Computed values

perovskite SrTaO2N (space group I4/mcm) | r²SCAN | average volume per atom 12.9 Å³ per atom
Mg3Ag3Zn2Ga (space group P-62m) | r²SCAN | average volume per atom 17.1 Å³ per atom
Ga₂Pt₂Ba (space group P2₁/c) | r²SCAN | average volume per atom 22.9 Å³ per atom
Cr₃FeLi₄O₈ (space group C2/m) | r²SCAN+U | average volume per atom 8.8 Å³ per atom
NpScTl₂S₄ (space group P2/m) | r²SCAN+rVV10 | average volume per atom 24.9 Å³ per atom
CoTl₂Na₂F₆ (space group C2/m) | r²SCAN+U | average volume per atom 16.2 Å³ per atom
CsCrPuO6 (space group Imma) | r²SCAN | average volume per atom 15.3 Å³ per atom
Ti2V4Ga3C3 (space group C2/c) | r²SCAN | average volume per atom 12.3 Å³ per atom
C16H16Cl4N2O6U (space group P-1) | r²SCAN+rVV10 | average volume per atom 11.7 Å³ per atom [experiment: volume = 12.55 Å³/atom (298 K, diffraction)]
Fe₂YbO₄ (space group C2/m) | r²SCAN+U | average volume per atom 12.4 Å³ per atom [experiment: Fe2YbO4 (R-3m): volume = 12.33 Å³/atom (diffraction)]
Rh₂GeSb (space group Pmn2₁) | r²SCAN | average volume per atom 16.9 Å³ per atom
BaBi3 (space group Cmcm) | r²SCAN+rVV10 | average volume per atom 36.0 Å³ per atom
Ga₂CuTi₃ (space group Cmmm) | r²SCAN | average volume per atom 15.2 Å³ per atom
InFe₂La₂ (space group Immm) | r²SCAN | average volume per atom 24.2 Å³ per atom
TiRbF₄ (space group P4/mbm) | r²SCAN+U | average volume per atom 16.1 Å³ per atom
Sn₂Nb₃TiB₂ (space group P3m1) | r²SCAN | average volume per atom 16.3 Å³ per atom
MgCa₃Te₄ (space group P4/mmm) | r²SCAN+rVV10 | average volume per atom 30.6 Å³ per atom
Zr8NbBi2 (space group C2/m) | r²SCAN | average volume per atom 22.9 Å³ per atom
ZnAg₁₄Cu (space group Amm2) | r²SCAN | average volume per atom 16.8 Å³ per atom
CoSrBaF₆ (space group P3̄1c) | r²SCAN+U | average volume per atom 18.0 Å³ per atom
Co₂ZnCaF₈ (space group Cmmm) | r²SCAN+U | average volume per atom 12.6 Å³ per atom
Bi₂Sn₂Ca (space group R3̄m) | r²SCAN+rVV10 | average volume per atom 31.9 Å³ per atom
CsK2WF6 (space group P21/c) | r²SCAN+U | average volume per atom 19.5 Å³ per atom
TmDyNa₂Se₄ (space group P2/m) | r²SCAN+rVV10 | average volume per atom 24.7 Å³ per atom